Computed values

Crystal; Symmetry; System; Method; Calculated E_gap [eV]; experimental value
NiAs-type SnPt; P6_3/mmc; -; RPBE; 0.00; band gap = 0 eV (B8_1, a metal, no gap)
Ge3Si3N8; Imm2; -; HSE06@PBE; 3.42; -
tetragonal Zr2SnBaO6; I-42m; -; HSE06@PBE; 3.70; -
cesium silver indium chloride double perovskite; -; -1% uniaxial deformation along [111]; GGA-PBEsol; 0.78; -
trigonal In2BiLaO6; P-3m1; (0001)-plane biaxial strain: -0.8%; PBEsol0; 3.12; -
trigonal AlGa5N6; P3m1; +1% strain along the [11-20] axis, no transverse cell relaxation; GGA-PBEsol; 2.06; -
trigonal ordered Hf0.2Ti0.8Se2; P-3m1; -; PBE+D3(BJ); 0.00; -
orthorhombic SnCdPtCa; Amm2; (010)-plane biaxial strain: +3%; GGA-PBEsol; 0.00; -
In4Al2N3As3; Cm; on the lattice of In4Al2N3P3; GGA-PBE; 0.00; -
orthorhombic MoHfTi2Si4; Pmm2; at 4 GPa; LAK; 0.00; -
In2GaAlAs3P; Cm; +1.2% biaxial strain in the (001) plane; PBE0@PBE; 1.81; -
alpha-cristobalite silica; P4_12_12; -; GGA-PBEsol; 5.56; SiO2 (phase not stated): band gap = 9.0 eV (300 K)
orthorhombic ZnMgCd2Te4; Aem2; -; GGA-PBE; 1.07; -
tetragonal GeWO5; I4mm; -; GGA-PBEsol; 1.82; -
tetragonal Zn2SnO4 (zinc orthostannate); I-42d; -; GGA-PBEsol; 0.88; -
orthorhombic NiPtFe2; Pmmm; (010)-plane biaxial strain: +4.5%; r2SCAN meta-GGA; 0.00; -
monoclinic NiCoPt6Si8; Cm; (001)-plane biaxial strain: +3%; DFT-LDA; 0.00; -
triclinic PbK4O4; P-1; -; revTPSS; 2.04; -
tetragonal AlTaO4 (aluminum tantalate); I4_1md; (001)-plane biaxial strain: +1.5%; HSE06@PBE; 4.66; -
Al4N3P; Pm; +1.5% biaxial strain in the (001) plane; HSE06@PBE; 1.43; -
AlInSb2; P-4m2; +1.5% uniaxial strain along [001], other dimensions held; DFT-LDA; 0.43; -
monoclinic La8N4S3Se3; Pm; (001)-plane biaxial strain: -2.25%; GGA-PBEsol; 0.86; -
PtNiSi; I-4m2; -; WC; 0.00; PtNiSi (P-62m): band gap = 0 eV (metallic, no gap)
cubic TiSiO4 (titanium orthosilicate); F-43m; -; GGA-PBEsol; 4.11; -